Q: What does DFT (LDA) give for β-cristobalite silica (I4̄2d)?
A: The energy relative to the P41212 structure is -0.33 meV/atom.

Task: estimate the DFT-PBEsol result for M-yttrium tantalate (C2/c).
Answer: volume 12.1 Å³ per atom
Experimentally, YTaO4 (P2/c) has a volume of 12.22 Å³/atom (diffraction).

Q: What does DFT-PBEsol give for AlIn₃Mg₂Se₈ (R3̄m)?
A: The volume is 24.8 Å³ per atom.

Task: estimate the DD-PBE0 result for 2H-tin disulfide (P3̄m1) (under uniaxial strain of -1% in the [11̄00] direction).
Answer: calculated smallest direct gap 2.720 eV
Measurements on unstrained SnS2 (CdI2 type (C6), P-3m1) find a smallest direct gap of 2.88 eV (direct transition, optical absorption).

Q: What does MEAM (force field) give for Rh (Im-3m)?
A: The energy relative to the fcc structure is 272.8 meV/atom.

Q: What does PET-OMAD-S (machine-learned potential) give for AlAsGa₃Sb₃ (P3m1) (under uniaxial strain of -2% in the [112̄0] direction)?
A: The lowest optical phonon at the zone centre (negative if imaginary) is 36.35 cm⁻¹.

Task: estimate the DFT-r2SCAN result for Ge₂Si₃Sn (I4̄m2) (uniaxially strained by -3.6% along [001], zero transverse strain).
Answer: calculated smallest direct gap 0.247 eV

Task: estimate the DFT-r2SCAN result for CaNiF6 (R-3) (+1.5% uniaxial strain along [1-100]).
Answer: energy relative to the unstrained cell 0.208 meV/atom and uniaxial stress, positive in tension 0.324 GPa

Task: estimate the DFT-PBEsol result for bcc molybdenum (uniaxially strained by +3% along [001], zero transverse strain).
Answer: resistivity from phonons at 300 K (in the basal plane) 6.086 μΩ cm, resistivity from phonons at 300 K (along c) 6.176 μΩ cm, electron-phonon coupling constant λ 0.455 and electrons' mean free path at 300 K 11.53 nm
As measured, unstrained Mo (Im-3m) has a resistivity of 5.6 μΩ cm (293 K, wire) and a resistivity of 5.2 μΩ cm (bulk). As measured, unstrained Mo (bcc, Im-3m) has an electron–phonon coupling constant of 0.41 (by McMillan's formula, from McMillan equation with mu* = 0.13).

Q: What does MACE-MPA-0 (machine-learned potential) give for Na3BiSe4 (I-42m)?
A: The formation energy is -0.60 eV per atom.

Task: estimate the DFT-PBEsol result for SSe₃Sn₂ (C2) (remark: doubtful).
Answer: static dielectric constant 13.8

Task: estimate the r²SCAN+SOC result for AgAlHfPd (F4̄3m) (at a pressure of 5 GPa).
Answer: volume 16.4 Å³ per atom

Q: What does PBEsol+D4 give for Na₆OTe₂ (P3̄m1)?
A: The bulk modulus is 27 GPa.

Task: estimate the vdW-DF2 result for AsCsLi₂ (R3̄m).
Answer: volume 29.1 Å³ per atom

Task: estimate the DFT-r2SCAN result for Fe₂Pd₇ (Fmmm).
Answer: lattice constant a 3.962 Å, lattice constant b 11.08 Å, lattice constant c 11.88 Å, density 10.91 g/cm³, mean distance to the nearest neighbour 2.634 Å and mean distance from Fe to its 12 nearest neighbours 2.707 Å

Task: estimate the DFT-PBEsol result for BaBr₂MgO₂Pb (Cm) (remark: without LO-TO splitting).
Answer: highest zone-center phonon frequency 582 cm⁻¹

Task: estimate the DFT-HSE06 result for Ca₄Ga₆O₁₃ (I4̄3m).
Answer: calculated band gap 4.81 eV

Task: estimate the mBEEF result for HfMo₄Zr (F4̄3m).
Answer: calculated band gap 0.00 eV

Task: estimate the DFT-HSE06 result for ScInAuAl (Pmmm).
Answer: elastic Debye temperature 307.6 K

Task: estimate the DFT-PBEsol result for VIrCo (P63/mmc) (+1.5% biaxial strain in the (0001) plane, other dimensions held).
Answer: lowest optical phonon at the zone centre (negative if imaginary) 105.4 cm⁻¹

Q: What does r²SCAN-L give for rubidium tellurite (P321) (under biaxial strain of +0.75% in the (0001) plane)?
A: The energy relative to the unstrained cell is 0.399 meV/atom and the mean in-plane stress, positive in tension is 0.485 GPa.

Task: estimate the DFT-r2SCAN result for Mg3ZnSe4 (R-3m) (at 2.5 GPa).
Answer: mean lattice thermal conductivity at 300 K 1.973 W/(m K), lattice thermal conductivity across the c axis at 300 K 2.012 W/(m K), lattice thermal conductivity along the c axis at 300 K 1.894 W/(m K) and mean lattice thermal conductivity at 300 K with a single isotope of each element 1.997 W/(m K)

Task: estimate the rVV10 result for InSSiTe₂ (C2) (remark: without LO-TO splitting).
Answer: highest zone-center phonon frequency 496 cm⁻¹

Task: estimate the DFT-r2SCAN result for Cl₆Cs₂NaRh (Fm3̄m) (remark: without LO-TO splitting).
Answer: highest zone-center phonon frequency 310 cm⁻¹